Simulation summary

DFT (PBE) gives tetragonal MoO6W (P4cc) (remark: doubtful) a direction-averaged hole mass m_h (harmonic mean) of 1.334 mₑ.

rev-vdW-DF2 predicts that trigonal Hf2SSe3 (P3m1) has a ΔE_f of -1.5 eV/atom.

r2SCAN meta-GGA predicts that rhombohedral Al2LuO6Y (R3) has an atomic volume of 11 Å³/atom.

LAK predicts that trigonal CGe2Si9 (P3m1) (under biaxial strain of +1.6% in the (0001) plane) has a DOS near E_F (about ±0.4 eV) of 0.043 states/eV per atom.

Experiment gives unstrained CdF2 (Fm-3m) a volume of 13.03 Å³/atom (diffraction). DFT (PBEsol) predicts that tetragonal CdF2 (P4_2/mnm) (under biaxial strain of -1.2% in the (001) plane) has an atomic volume of 15 Å³/atom.

HSE06 hybrid DFT predicts that rhombohedral AlBN2 (R3m) has a computed lowest direct bandgap of 5.369 eV.

LDA+U predicts that cubic CrO6PbSr2 (Fm-3m) has a DOS near E_F (about ±0.2 eV) of 0.592 states/eV per atom and a maximum local spin moment of 2.406 Bohr magnetons.

DFT (PBEsol) predicts that tetragonal CoLa2O6Sn (P4/mmm) (pressure: 3 GPa) (remark: doubtful) has a maximum local spin moment of 0.532 Bohr magnetons.

In the lab, unstrained CoPt (phase not stated) shows a Young's modulus of 196.13 GPa (tempered after quenching, partly ordered). EAM (force field) gives cubic CoPt (Pm-3m) (lattice fixed to that of CoFe) a G_Hill of 98.32 GPa, a VRH-averaged elastic modulus E of 271.3 GPa, an elastic stiffness constant C11 of 434.8 GPa, an elastic stiffness constant C12 of 345.5 GPa and an elastic stiffness constant C44 of 165.6 GPa.

PET-OMat-S (machine-learned potential) gives trigonal BiBrHgZn (P3m1) a ΔE_f of -0.2 eV/atom.

Experiment gives O4TaY (P2/c) a volume of 12.25 Å³/atom (diffraction). r2SCAN meta-GGA predicts that tetragonal O4TaY (P-4m2) has an atomic volume of 11 Å³/atom.

rVV10 gives monoclinic SnTe4V (P2/m) an atomic volume of 30 Å³/atom.

DFT (PBEsol) predicts that cubic B6Lu (Pm-3m) has an atomic volume of 10 Å³/atom.

DFT (PBE) gives monoclinic GeN8Si4Sn (Pm) (under biaxial strain of +1.6% in the (001) plane) an atomic volume of 12 Å³/atom.

HSE06@PBE predicts that spinel Ga2O4Zn (uniaxial [111] strain of +3%) has a computed band gap of 4.1 eV.

DFT (PBEsol) gives monoclinic As2CrKS7 (C2) (under biaxial strain of +0.8% in the (001) plane) a net magnetic moment μ of 0.3 μB/atom.